Calculated properties

We ran DFT-r2SCAN on LaNiAl (space group P-62m) and found that its computed band-gap energy is 0.0 eV. Experimentally, LaNiAl (phase not stated) has a band gap of 0 eV (a metal, no gap). We ran DFT-HSE06 on BiV4O8(AsO4)3 (space group P-4) and found that its computed band-gap energy is 2.6 eV. When SnCu2BaS4 (space group P3121) is calculated with DD-r2SCANH with spin-orbit coupling, the computed band-gap energy is 1.6 eV. When it is measured, the band gap is 1.88 eV (UV-vis diffuse reflectance). When Ti3Ni20B6C (space group Imm2) (no spin) is calculated with DFT-r2SCAN, the computed band-gap energy is 0.0 eV. We ran DFT-r2SCAN on Ti3P-type Ta3Ge and found that its computed band-gap energy is 0.0 eV. Experiment gives Ta3Ge (phase not stated) a band gap of 0 eV (a metal, no gap). We ran DFT-HSE06 on InY2RbSe4 (space group R-3m) and found that its computed band-gap energy is 1.8 eV. When AlYCaSiO6 (space group Pc) is calculated with DFT-HSE06, the computed band-gap energy is 7.1 eV. When AlRe2W2Si7 (space group Imm2) is calculated with DFT-r2SCAN, the computed band-gap energy is 0.0 eV. We ran DFT-HSE06 on VZn2N3 (space group Cmc21) and found that its computed band-gap energy is 2.4 eV. Measurements on VZn2N3 (alloy, P63mc) find a band gap of 2.15 eV (film, optical transmittance edge). We ran DFT-r2SCAN on V24Si24SbAs22Te (space group P4mm) and found that its computed band-gap energy is 0.0 eV. We ran DFT-r2SCAN on CaGeO3 (space group R-3) and found that its computed band-gap energy is 4.7 eV. When Al8AgY23O48 (space group P1) is calculated with DFT-HSE06, the computed band-gap energy is 2.1 eV. When LiSiB6 (space group Imma) is calculated with DFT-r2SCAN, the computed band-gap energy is 1.6 eV. When CuBe2AlTe4 (space group I-42m) is calculated with r2SCAN+rVV10, the computed band-gap energy is 1.8 eV. We ran r2SCAN+U on V2PbCaO8 (space group C2) and found that its computed band-gap energy is 1.6 eV. When InAgGeS4 (space group I-4) is calculated with DFT-HSE06, the computed band-gap energy is 2.0 eV. We ran DFT-r2SCAN on Al2BeO4 (space group P-3m1) and found that its computed band-gap energy is 7.4 eV. When Al2BeO4 (Pnma) is measured, the band gap is 9.0 eV (single crystal, 300 K, estimate from VUV reflection and luminescence excitation spectra). When AlInF6 (space group R-3) is calculated with DD-RSH-CAM with spin-orbit coupling, the computed band-gap energy is 12.1 eV. We ran r2SCAN+U on TiLuO3 (space group Pnma) and found that its computed band-gap energy is 1.3 eV. When Ca3MgCdO5 (space group Cm) is calculated with DFT-r2SCAN, the computed band-gap energy is 3.4 eV. When HgCdZn2Te4 (space group I-4) is calculated with G0W0 with spin-orbit coupling, the computed band-gap energy is 1.3 eV. When Hg3Te2Br2 (space group I213) is calculated with DD-RSH-CAM with spin-orbit coupling, the computed band-gap energy is 2.9 eV. When Hg3Te2Br2 (I213) is measured, the band gap is 2.7 eV (cubic). When AlInNaRbF6 (space group F-43m) is calculated with r2SCAN+rVV10, the computed band-gap energy is 4.5 eV. When Ge4Te3Se4 (space group P-3) is calculated with DFT-HSE06, the computed band-gap energy is 0.7 eV. When InGa3N4 (space group Pmc21) is calculated with DFT-HSE06, the computed band-gap energy is 2.2 eV. When InGa3N4 (alloy, P63mc) is measured, the band gap is 2.55 eV (film, 105 nm, 295 K, optical transmission). We ran r2SCAN+rVV10 on Li3Zn4In2AlS10 (space group P1) and found that its computed band-gap energy is 2.5 eV. When LiAlSiC2 (space group P21/c) is calculated with DFT-HSE06, the computed band-gap energy is 2.5 eV. When InKTe2 (space group I4/mcm) is calculated with DFT-HSE06, the computed band-gap energy is 1.8 eV. We ran SCAN on Ba3SiTe3Se2 (space group P4212) and found that its computed band-gap energy is 1.3 eV. We ran DFT-HSE06 on Tb2Ni2O7 (space group Fd-3m) (remark: 4f levels left out) and found that its computed band-gap energy is 1.8 eV. When InCrNbO7 (space group R-3) is calculated with DD-r2SCANH with spin-orbit coupling, the computed band-gap energy is 4.4 eV. We ran DFT-r2SCAN on Hf2MgSrO6 (space group P42/nmc) and found that its computed band-gap energy is 4.9 eV.